{"compound": "K2ClBr", "space_group": "R-3m", "method": "PBEsol", "density [g/cm³]": 2.452, "mean distance to the nearest neighbour [Å]": 3.175, "lattice constant a [Å]": 4.521, "lattice constant c [Å]": 22.21, "mean distance from the K site to its 6 nearest neighbours [Å]": 3.201}
{"compound": "PrN", "space_group": "Fm-3m", "system": "+0.5% biaxial strain in the (001) plane", "method": "PBEsol", "volume [Å³ per atom]": 15.5, "experiment": "unstrained PrN (Fm-3m): volume = 16.93 Å³/atom (diffraction)"}
{"compound": "HfSn3S3Se5", "space_group": "Pm", "system": "under biaxial strain of -0.75% in the (001) plane", "method": "PBE+D3(BJ)", "energy relative to the unstrained cell [meV/atom]": 1.144, "mean in-plane stress, positive in tension [GPa]": -0.987}
{"compound": "InAlN2", "space_group": "P3m1", "method": "LDA", "shear modulus (Hill average) [GPa]": 76.09, "Young's modulus (Hill average) [GPa]": 197.7, "elastic constant C11 [GPa]": 263.6, "elastic constant C12 [GPa]": 110.4, "elastic constant C13 [GPa]": 97.10}
{"compound": "MgZnO2", "space_group": "P-4m2", "system": "-1.2% biaxial strain in the (001) plane", "method": "PBEsol", "hole mass (harmonic mean over directions) [m_e]": 0.795, "energy relative to the unstrained cell [meV/atom]": 1.101, "mean in-plane stress, positive in tension [GPa]": -1.214}
{"compound": "La2GaScO6", "space_group": "R-3", "method": "PBE", "remark": "doubtful: it includes the strain energy of another functional's geometry", "formation energy [eV per atom]": -3.09}
{"compound": "CoFe", "space_group": "R-3m", "method": "r2SCAN", "remark": "doubtful: it includes the strain energy of another functional's geometry", "formation energy [eV per atom]": 0.04}
{"compound": "SrCr2As2O8", "space_group": "P1", "method": "r2SCAN", "largest spin moment on one atom [μB]": 3.710}
{"compound": "PbHf2SiO8", "space_group": "P3m1", "method": "PBE", "hole mass (harmonic mean over directions) [m_e]": 3.961}
{"compound": "NiGaAs", "space_group": "F-43m", "method": "LDA", "density [g/cm³]": 7.613, "mean distance to the nearest neighbour [Å]": 2.433, "lattice constant a [Å]": 5.619, "mean distance from the Ga site to its 4 nearest neighbours [Å]": 2.433}
{"compound": "Au2InGaO4", "space_group": "C2/m", "method": "MACE-MPA-0 (machine-learned potential)", "bulk modulus [GPa]": 112}
{"compound": "Li4SiGeO6", "space_group": "Cm", "method": "GLLB-SC", "remark": "doubtful: the differences between the cells may be largely numerical noise or rounding", "electron effective mass [electron masses]": 0.65}
{"compound": "HfZrO4", "space_group": "R-3m", "method": "HSEsol", "computed band gap [eV]": 5.07}
{"compound": "Ti3Nb3Al2C4", "space_group": "P3m1", "method": "SevenNet-l3i5 (machine-learned potential)", "bulk modulus [GPa]": 180}
{"compound": "zinc-blende SiGe", "space_group": "F-43m", "method": "PET-MAD-S 1.6 (machine-learned potential)", "shear modulus (Hill average) [GPa]": 47.42, "Young's modulus (Hill average) [GPa]": 118.3, "energy relative to the Cm structure [meV/atom]": 7.82, "Poisson's ratio (Hill average)": 0.247, "Vickers hardness (empirical estimate) [GPa]": 7.161, "longitudinal speed of sound in a polycrystal [km/s]": 6.013}
{"compound": "Ti2TaNbCo8", "space_group": "P3m1", "method": "PBE", "density of states within about 0.4 eV of the Fermi level [states/eV per atom]": 1.459, "spin polarisation near the Fermi level [%]": -11.89, "largest spin moment on one atom [μB]": 0.839}
{"compound": "Pb6SnTe7", "space_group": "R-3", "method": "SevenNet-0 (machine-learned potential)", "elastic constant C44 [GPa]": 34.49, "Poisson's ratio (Hill average)": 0.264, "longitudinal speed of sound in a polycrystal [km/s]": 2.965, "transverse speed of sound in a polycrystal [km/s]": 1.679, "elastic Debye temperature [K]": 169.8}
{"compound": "Hg2AsI", "space_group": "R3m", "system": "under biaxial strain of +1.6% in the (0001) plane", "method": "PBEsol", "density of states within about 0.2 eV of the Fermi level [states/eV per atom]": 0.087, "energy relative to the unstrained cell [meV/atom]": 4.399, "mean in-plane stress, positive in tension [GPa]": 1.288}
{"compound": "InB3N2As2", "space_group": "P3m1", "method": "rev-vdW-DF2", "density of states within about 0.2 eV of the Fermi level [states/eV per atom]": 0.149}
{"compound": "CaIrO3-type Ga2O3", "space_group": "Cmcm", "method": "PBE", "remark": "doubtful: it includes the strain energy of another functional's geometry", "energy relative to the R-3c structure [meV/atom]": 255.4}
{"compound": "CsCu2F3", "space_group": "Cmcm", "method": "PBEsol", "formation energy [eV per atom]": -1.47}
{"compound": "PtPdGeSi", "space_group": "P2_1/m", "method": "PBE", "density of states within about 0.2 eV of the Fermi level [states/eV per atom]": 0.286}
{"compound": "ZrMoCS", "space_group": "P3m1", "system": "P3m1-ordered, unlike-pair fraction 50%", "method": "r2SCAN", "density of states within about 0.4 eV of the Fermi level [states/eV per atom]": 0.482}
{"compound": "HfZrN2", "space_group": "P4/nmm", "system": "+2% biaxial strain in the (001) plane", "method": "SevenNet-0 (machine-learned potential)", "energy relative to the unstrained cell [meV/atom]": 13.27, "mean in-plane stress, positive in tension [GPa]": 8.729}
{"compound": "AlBN2", "space_group": "P3m1", "method": "HSE06@PBE", "computed band gap [eV]": 5.54}
{"compound": "Co2Ni2GeSi3", "space_group": "Pm", "method": "RPBE", "formation energy [eV per atom]": -0.35}
{"compound": "MoSeTe", "system": "ultrathin sheet, biaxial strain ε_∥ = -1.2%", "method": "r2SCAN", "computed smallest direct gap [eV]": 1.453}
{"compound": "raspite (PbWO4)", "system": "+0.5% strain applied along the [100] axis", "method": "PBE", "lattice constant a [Å]": 5.726, "lattice constant b [Å]": 5.073, "lattice constant c [Å]": 13.91, "density [g/cm³]": 7.944, "mean distance to the nearest neighbour [Å]": 1.943, "shortest distance from W to its first shell of neighbours [Å]": 1.792, "experiment": "PbWO4 (P21/c): a = 5.567, c = 13.577 Å (single crystal, single-crystal X-ray diffraction, on the paper's own axes); unstrained PbWO4 (raspite, P21/c): density = 8.465 g/cm³"}
{"compound": "ZnCdTe2", "space_group": "P-4m2", "system": "under biaxial strain of +1.2% in the (001) plane", "method": "LDA", "remark": "without LO-TO splitting", "highest zone-center phonon [cm⁻¹]": 176}
{"compound": "zinc-blende GaN", "space_group": "F-43m", "system": "+2% biaxial strain in the (110) plane", "method": "r2SCAN", "density [g/cm³]": 5.934, "mean distance to the nearest neighbour [Å]": 1.958, "shortest distance from N to its first shell of neighbours [Å]": 1.958, "longest distance from N to its first shell of neighbours [Å]": 1.977, "strain normal to the (110) plane [%]": -1.005, "experiment": "unstrained GaN (zincblende, F-43m): density = 6.095 g/cm³"}
{"compound": "B2NP", "space_group": "P3m1", "system": "ε = +1% along [1-100], all other strain components zero", "method": "B3PW91", "computed band gap [eV]": 1.65}
{"compound": "MnFeCo6", "space_group": "Fm-3m", "system": "lattice parameters set to MnFePd6 values", "method": "PW91", "magnetic moment [μB per atom]": 2.13}